Zn3Si2GeN6 (P31m), -0.8% uniaxial strain along [11-20] by DFT-PBE -> cell volume per atom 11.1 Å³ per atom
CaSi₂ (Fm3̄m) by PET-MAD-S 1.6 (machine-learned potential) -> cell volume per atom 23.9 Å³ per atom [lab value: CaSi2 (P-3m1): volume = 22.25 Å³/atom (diffraction)]
Zr₃GeSi₂N₈ (Pm) by PET-OMAD-S (machine-learned potential) -> cell volume per atom 13.5 Å³ per atom
YSc₃N (Pm3̄m) by PET-OMat-S (machine-learned potential) -> cell volume per atom 20.1 Å³ per atom
HfNb₂N₃ (Immm), external pressure of 3 GPa by PET-OMat-S (machine-learned potential) -> cell volume per atom 11.2 Å³ per atom
Zn₂SnMg₃O₆ (Cm) by DFT-PBEsol -> cell volume per atom 12.9 Å³ per atom
rutile SnO2 (P42/mnm), +2% uniaxial strain along [001] by SevenNet-l3i5+D3(BJ) (machine-learned potential) -> cell volume per atom 12.5 Å³ per atom [lab value: unstrained SnO2 (P42/mnm): volume = 11.92 Å³/atom (diffraction)]
PtPd₂Fe (Pmmm), +0.8% [010] uniaxial strain by EAM (force field) -> cell volume per atom 13.9 Å³ per atom
cubic TiSrO₃ by DFT-PBE -> cell volume per atom 12.2 Å³ per atom [lab value: volume = 11.91 Å³/atom (diffraction)]
Pb₄SnSi (P3m1), external pressure of 3 GPa by DFT-PBE -> cell volume per atom 35.2 Å³ per atom
IrRu₆ (P3̄m1), external pressure of 3 GPa by PW91 -> cell volume per atom 13.9 Å³ per atom
half-Heusler ScPdSb (F-43m), +1.5% biaxial strain in the (110) plane by SevenNet-l3i5+D3(BJ) (machine-learned potential) -> cell volume per atom 21.0 Å³ per atom